- beta′-Mg9Si5: r2SCANh calculated smallest direct gap 0.64 eV, calculated density 2.20 g/cm^3, energy above the lowest-energy combination of other phases 72 meV per atom
- HgAu2GeTe2Se2 [C2]: HSE06+D3 calculated bandgap energy 1.56 eV
- Nb13Ti3 [Amm2]: DFT-r2SCAN net spin moment 0.00 μB per atom
- Sn3Zr5O (11-22) surface [P63/mcm]: DFT-r2SCAN γ_surf 1.39 J/m²
- CrMgLuS4 [Imma]: DFT-HSE06 calculated bandgap energy 2.41 eV
- Cu7Ge [Fm-3m]: DFT-PBEsol incompressibility 159 GPa
- CdHf2N [P63/mmc]: DFT-r2SCAN incompressibility 144 GPa
- cubic N2O4: r2SCAN+rVV10 volume 12.2 Å³ per atom [expt.: volume = 12.94 Å³/atom (100 K, diffraction)]
- Sr3GaN3 [P63/m]: an optimally tuned hybrid (PBE-based, with a spin-orbit correction) calculated Eg^dir − Eg (optimally tuned hybrid) 0.10 eV
- AlZn3Ba4 (001) surface [Pmm2]: RPBE (remark: on the first side of (001), N next to Ba, H to Ba and Zn) RPBE energy barrier for dissociative chemisorption of NH3(g) 0.60 eV, ΔE‡(NH3* dissociation, RPBE) 0.99 eV, RPBE transition-state energy for NH3 dissociation 0.598 eV, E_ads(dissociated NH3, adjacent fragments, RPBE) -1.15 eV
- Cs3GaO3 [C2/m]: DFT-r2SCAN ΔEf -1.70 eV per atom
- CrLi4O5 [P-1]: r2SCAN+rVV10 calculated density 3.24 g/cm^3, energy above the lowest-energy combination of other phases 25 meV per atom, cohesive energy of the solid 4.53 eV per atom